orthorhombic MgGeN2 by DFT-r2SCAN -> LTC in the direction of easiest heat flow at 300 K from the phonon Boltzmann equation at the r2SCAN level 67.57 W m-1 K-1
triclinic VBa4N4 (space group No. 2) by r²SCAN+rVV10 -> LTC in the direction of easiest heat flow at 300 K from the phonon Boltzmann equation at the r2SCAN level 1.52 W m-1 K-1
wurtzite-derived Zn2PN3 by DFT-r2SCAN -> LTC in the direction of easiest heat flow at 300 K from the phonon Boltzmann equation at the r2SCAN level 33.59 W m-1 K-1
cubic LaNa3O3 (space group No. 221) by DFT-r2SCAN -> LTC in the direction of easiest heat flow at 300 K from the phonon Boltzmann equation at the r2SCAN level 5.63 W m-1 K-1
Sr2PCl (space group R-3m) by r²SCAN+rVV10 -> LTC in the direction of easiest heat flow at 300 K from the phonon Boltzmann equation at the r2SCAN level 3.32 W m-1 K-1
orthorhombic CdCa2As2 (space group No. 36) by r²SCAN+rVV10 -> LTC in the direction of easiest heat flow at 300 K from the phonon Boltzmann equation at the r2SCAN level 2.65 W m-1 K-1
trigonal Ga2Mg2Te5 (space group No. 164) by r²SCAN+rVV10 -> LTC in the direction of easiest heat flow at 300 K from the phonon Boltzmann equation at the r2SCAN level 3.85 W m-1 K-1
tetragonal InZn2CuSe4 (space group No. 121) by DFT-r2SCAN -> LTC in the direction of easiest heat flow at 300 K from the phonon Boltzmann equation at the r2SCAN level 8.28 W m-1 K-1
Ba2S3 (space group P21/c), temperature: 300, grain: 20 by DFT-r2SCAN -> LTC in the direction of easiest heat flow at 300 K from the phonon Boltzmann equation at the r2SCAN level 0.83 W m-1 K-1, isotope-pure κph at T = 300 K, averaged over directions (BTE, r2SCAN) 0.80 W m-1 K-1, four-phonon scattering fraction for heat-carrying modes at 300 K from the Boltzmann transport equation with r2SCAN 16.1 %, Λ50 at 300 K (phonon BTE, r2SCAN) 10.5 nm, lattice contribution to the thermal conductivity along a at 300 K (Boltzmann transport, r2SCAN functional) 0.79 W m-1 K-1, lattice thermal conductivity along the b axis at 300 K (BTE, r2SCAN) 0.83 W m-1 K-1
monoclinic In5As3S3 (space group No. 8), temperature: 300 by DFT-r2SCAN -> LTC in the direction of easiest heat flow at 300 K from the phonon Boltzmann equation at the r2SCAN level 7.50 W m-1 K-1, isotope-pure κph at T = 300 K, averaged over directions (BTE, r2SCAN) 6.91 W m-1 K-1, four-phonon scattering fraction for heat-carrying modes at 300 K from the Boltzmann transport equation with r2SCAN 11.2 %, Λ50 at 300 K (phonon BTE, r2SCAN) 200.9 nm, lattice contribution to the thermal conductivity along a at 300 K (Boltzmann transport, r2SCAN functional) 7.29 W m-1 K-1, lattice thermal conductivity along the b axis at 300 K (BTE, r2SCAN) 6.04 W m-1 K-1
Rh2ZnO4 spinel by DFT-r2SCAN -> LTC in the direction of easiest heat flow at 300 K from the phonon Boltzmann equation at the r2SCAN level 52.54 W m-1 K-1
cubic HfBa6O8 (space group No. 225) by DFT-r2SCAN -> LTC in the direction of easiest heat flow at 300 K from the phonon Boltzmann equation at the r2SCAN level 1.85 W m-1 K-1
BaGa2Te2Se2 (space group Cccm) by DFT-r2SCAN -> LTC in the direction of easiest heat flow at 300 K from the phonon Boltzmann equation at the r2SCAN level 2.29 W m-1 K-1
tetradymite-type Bi2Te2Se (space group R-3m), temperature: 300 by r²SCAN+rVV10 -> LTC in the direction of easiest heat flow at 300 K from the phonon Boltzmann equation at the r2SCAN level 2.56 W m-1 K-1, isotope-pure κph at T = 300 K, averaged over directions (BTE, r2SCAN) 1.95 W m-1 K-1, four-phonon scattering fraction for heat-carrying modes at 300 K from the Boltzmann transport equation with r2SCAN 8.4 %, Λ50 at 300 K (phonon BTE, r2SCAN) 42.9 nm, lattice contribution to the thermal conductivity along a at 300 K (Boltzmann transport, r2SCAN functional) 2.56 W m-1 K-1, lattice thermal conductivity along the b axis at 300 K (BTE, r2SCAN) 2.56 W m-1 K-1; vs experiment: thermal conductivity = 1.35 W/(m K) (in the basal plane, 300 K, less the electrons' part, lattice part)
rhombohedral Ca3TeO6 (space group No. 148) by DFT-r2SCAN -> LTC in the direction of easiest heat flow at 300 K from the phonon Boltzmann equation at the r2SCAN level 9.16 W m-1 K-1
rhombohedral ZrGeO3 (space group No. 148) by r²SCAN+rVV10 -> LTC in the direction of easiest heat flow at 300 K from the phonon Boltzmann equation at the r2SCAN level 8.48 W m-1 K-1
MgZn3S4 (space group P-43m) by DFT-r2SCAN -> LTC in the direction of easiest heat flow at 300 K from the phonon Boltzmann equation at the r2SCAN level 18.99 W m-1 K-1
tetragonal InMg2CuS4 (space group No. 121) by r²SCAN+rVV10 -> LTC in the direction of easiest heat flow at 300 K from the phonon Boltzmann equation at the r2SCAN level 9.35 W m-1 K-1
tetragonal Cd5Te4S (space group No. 82), temperature: 300 by DFT-r2SCAN -> LTC in the direction of easiest heat flow at 300 K from the phonon Boltzmann equation at the r2SCAN level 4.29 W m-1 K-1, isotope-pure κph at T = 300 K, averaged over directions (BTE, r2SCAN) 4.14 W m-1 K-1, four-phonon scattering fraction for heat-carrying modes at 300 K from the Boltzmann transport equation with r2SCAN 22.6 %, Λ50 at 300 K (phonon BTE, r2SCAN) 209.2 nm, lattice contribution to the thermal conductivity along a at 300 K (Boltzmann transport, r2SCAN functional) 4.29 W m-1 K-1, lattice thermal conductivity along the b axis at 300 K (BTE, r2SCAN) 4.29 W m-1 K-1
tetragonal BeCu2SiTe4 (space group No. 121) by DFT-r2SCAN -> LTC in the direction of easiest heat flow at 300 K from the phonon Boltzmann equation at the r2SCAN level 14.42 W m-1 K-1
ZnTe (space group F-43m), temperature: 300 by DFT-r2SCAN -> LTC in the direction of easiest heat flow at 300 K from the phonon Boltzmann equation at the r2SCAN level 19.19 W m-1 K-1, isotope-pure κph at T = 300 K, averaged over directions (BTE, r2SCAN) 20.02 W m-1 K-1, four-phonon scattering fraction for heat-carrying modes at 300 K from the Boltzmann transport equation with r2SCAN 23.4 %, Λ50 at 300 K (phonon BTE, r2SCAN) 464.2 nm, lattice contribution to the thermal conductivity along a at 300 K (Boltzmann transport, r2SCAN functional) 19.19 W m-1 K-1, lattice thermal conductivity along the b axis at 300 K (BTE, r2SCAN) 19.19 W m-1 K-1; vs experiment: thermal conductivity = 0.18 W/(cm K) (300 K, lattice part)
hexagonal NiBaO3 (space group No. 185), temperature: 300, grain: 20 by DFT-r2SCAN -> LTC in the direction of easiest heat flow at 300 K from the phonon Boltzmann equation at the r2SCAN level 39.34 W m-1 K-1, isotope-pure κph at T = 300 K, averaged over directions (BTE, r2SCAN) 15.87 W m-1 K-1, four-phonon scattering fraction for heat-carrying modes at 300 K from the Boltzmann transport equation with r2SCAN 12.0 %, Λ50 at 300 K (phonon BTE, r2SCAN) 22.5 nm, lattice contribution to the thermal conductivity along a at 300 K (Boltzmann transport, r2SCAN functional) 2.63 W m-1 K-1, lattice thermal conductivity along the b axis at 300 K (BTE, r2SCAN) 2.63 W m-1 K-1
wurtz-stannite SnCdLi2S4 by r²SCAN+rVV10 -> LTC in the direction of easiest heat flow at 300 K from the phonon Boltzmann equation at the r2SCAN level 7.48 W m-1 K-1
Mg2Ga2S5 (space group P-3m1) by r²SCAN+rVV10 -> LTC in the direction of easiest heat flow at 300 K from the phonon Boltzmann equation at the r2SCAN level 14.12 W m-1 K-1
KAlTe2 (space group I4/mcm) by DFT-r2SCAN -> LTC in the direction of easiest heat flow at 300 K from the phonon Boltzmann equation at the r2SCAN level 3.90 W m-1 K-1
orthorhombic Zn3MgO4 (space group No. 31), temperature: 300 by DFT-r2SCAN -> LTC in the direction of easiest heat flow at 300 K from the phonon Boltzmann equation at the r2SCAN level 30.19 W m-1 K-1, isotope-pure κph at T = 300 K, averaged over directions (BTE, r2SCAN) 29.51 W m-1 K-1, four-phonon scattering fraction for heat-carrying modes at 300 K from the Boltzmann transport equation with r2SCAN 8.1 %, Λ50 at 300 K (phonon BTE, r2SCAN) 131.5 nm, lattice contribution to the thermal conductivity along a at 300 K (Boltzmann transport, r2SCAN functional) 26.38 W m-1 K-1, lattice thermal conductivity along the b axis at 300 K (BTE, r2SCAN) 26.12 W m-1 K-1
rhombohedral Mg2TeS (space group No. 160) by r²SCAN+rVV10 -> LTC in the direction of easiest heat flow at 300 K from the phonon Boltzmann equation at the r2SCAN level 12.86 W m-1 K-1
orthorhombic BeCd3S4 (space group No. 31), temperature: 300 by DFT-r2SCAN -> LTC in the direction of easiest heat flow at 300 K from the phonon Boltzmann equation at the r2SCAN level 5.85 W m-1 K-1, isotope-pure κph at T = 300 K, averaged over directions (BTE, r2SCAN) 5.74 W m-1 K-1, four-phonon scattering fraction for heat-carrying modes at 300 K from the Boltzmann transport equation with r2SCAN 12.6 %, Λ50 at 300 K (phonon BTE, r2SCAN) 159.6 nm, lattice contribution to the thermal conductivity along a at 300 K (Boltzmann transport, r2SCAN functional) 5.61 W m-1 K-1, lattice thermal conductivity along the b axis at 300 K (BTE, r2SCAN) 5.30 W m-1 K-1
orthorhombic ZnNdCsTe3 (space group No. 63) by r²SCAN+rVV10 -> LTC in the direction of easiest heat flow at 300 K from the phonon Boltzmann equation at the r2SCAN level 1.52 W m-1 K-1
Na3CuO2 (space group P42/mnm) by DFT-r2SCAN -> LTC in the direction of easiest heat flow at 300 K from the phonon Boltzmann equation at the r2SCAN level 3.20 W m-1 K-1
monoclinic In2Ag2SiSe6 (space group No. 9) by r²SCAN+rVV10 -> LTC in the direction of easiest heat flow at 300 K from the phonon Boltzmann equation at the r2SCAN level 0.69 W m-1 K-1
orthorhombic SnCaO3 (space group No. 62) by DFT-r2SCAN -> LTC in the direction of easiest heat flow at 300 K from the phonon Boltzmann equation at the r2SCAN level 7.10 W m-1 K-1